First-principles data

Co1 Cu1 Ni1 (I4mm) by EAM (force field) -> volume per atom 11.3 Å^3/atom
Hf3 S1 Se2 Te3 (Cm) by PBE+D3(BJ) -> volume per atom 26.0 Å^3/atom
S2 Sb2 Te1 (C2/m) by LDA -> volume per atom 25.3 Å^3/atom
Co1 Ni1 Pd1 (P3m1) by PBE -> volume per atom 12.6 Å^3/atom
F6 K1 Na1 Ni1 (F-43m) by r2SCAN -> volume per atom 13.1 Å^3/atom
diamond cubic Si (Fd-3m) by PBEsol -> volume per atom 20.4 Å^3/atom [experimental value: volume = 20.02 Å³/atom (298 K, diffraction)]
O8 Si1 Sn2 Ti1 (P3m1) by r2SCAN -> volume per atom 24.3 Å^3/atom
Cl1 In2 N1 (Pmn21) by SevenNet-l3i5+D3(BJ) (machine-learned potential) (remark: doubtful: it relaxed to a cell whose proportions differ from the given one's by over 8%) -> volume per atom 23.9 Å^3/atom
As1 Bi1 K2 S6 Sn1 (P3) by LDA -> volume per atom 25.2 Å^3/atom
Cd2 Pb1 S5 Sn2 (I4/mmm) by r2SCAN+rVV10 -> volume per atom 23.0 Å^3/atom
Nb1 Se4 W1 (Cm) by PBE+D3(BJ) -> volume per atom 20.2 Å^3/atom
ordered Al0.5In0.5BN2 (Cm) by LDA -> volume per atom 9.9 Å^3/atom
ordered Mg2Si0.5Ge0.5 (R-3m) by PET-OMat-S (machine-learned potential) -> volume per atom 21.7 Å^3/atom
zincblende indium monophosphide by PBEsol -> volume per atom 25.3 Å^3/atom [experimental value: volume = 25.03 Å³/atom (diffraction)]
C1 Hf2 O1 (R-3m) by PBEsol -> volume per atom 12.0 Å^3/atom
ordered GaAs0.8Sb0.2 (Cm) by PBEsol -> volume per atom 23.8 Å^3/atom